1. trigonal Cl1 N1 Zn2 (P3m1), nanosheet, 2 ML: LDA theoretical band gap 0.00 eV; vs lab value: bulk Cl1 N1 Zn2 (Pna21): band gap 3.21 eV
2. tetragonal Ge1 Li2 Pb1 S4 (I4̄2m): r²SCAN lattice constant a 6.515 Å, lattice constant c 7.874 Å; vs lab value: a = 6.522, c = 7.76 Å
3. α-tungsten monoboride: LDA density of states within about 0.4 eV of the Fermi level 0.305 states/eV per atom
4. trigonal zinc silicon nitride(112̄0) surface (P3m1), t_film = 6.2 Å: GGA-PBE surface energy 0.98 J/m2
5. ZB indium monophosphide: SevenNet-l3i5 (machine-learned potential) volume 26.4 Å³/atom; vs lab value: volume 25.41 Å³/atom (diffraction)
6. antifluorite dilithium selenide(110) surface, t_film = 12.8 Å: RPBE (remark: doubtful: it includes the strain energy of another functional's geometry) surface energy 0.45 J/m2
7. Bi1 F1 S2 Sr1, nanosheet: GGA-PBEsol theoretical widest gap near the Fermi level 0.728 eV, theoretical gap between filled and empty levels 0.728 eV
8. SiGe (Imm2), (100) surface, 7.9 Å film, hydrogen-capped: GGA-PBE (remark: doubtful: it includes the strain energy of another functional's geometry) surface energy relative to the bulk and H2 molecules 0.129 J/m²
9. 6H-cadmium diiodide (P3̄m1), nanosheet, 2 ML: LDA electron affinity 4.15 eV
10. NbWSe4 (Cm), sheet, 1 layer: PBE+D3(BJ) cleavage energy 0.63 J/m2
11. fcc gold(001) surface, t_film = 12.2 Å: LDA (remark: doubtful: it includes the strain energy of another functional's geometry) surface energy 1.37 J/m2; vs lab value: Au (Fm-3m): mean surface energy 1.41 J/m² (near melting point)
12. rhombohedral ordered AlP₀.₆As₀.₄(112̄0) surface (R3m), t_film = 7.9 Å: HSE theoretical smallest direct gap 2.186 eV
13. orthorhombic B2 In1 P3(100) surface (Imm2), t_film = 5.1 Å: GGA-PBEsol work function 5.34 eV
14. trigonal Al1 Ga2 N3 (P3m1), C dopant on a N site (CN) (next to 3 Al and 1 Ga), 1 out of 12: vdW-DF-cx (remark: doubtful) net spin moment of the cell 0.493 μB, largest spin moment on one atom 0.255 μB
15. orthorhombic Bi1 Ge1 Sc1 Se2 Te2 (Pmm2): MACE-MPA-0 (machine-learned potential) energy of formation -0.58 eV/atom
16. monoclinic Au2 S3 Sn1 (Cc), neutral Au vacancy (VAu) (site 2 of 2), vs. pure elements, 36 atoms/cell: PET-OMat-S (machine-learned potential) defect formation energy 0.92 eV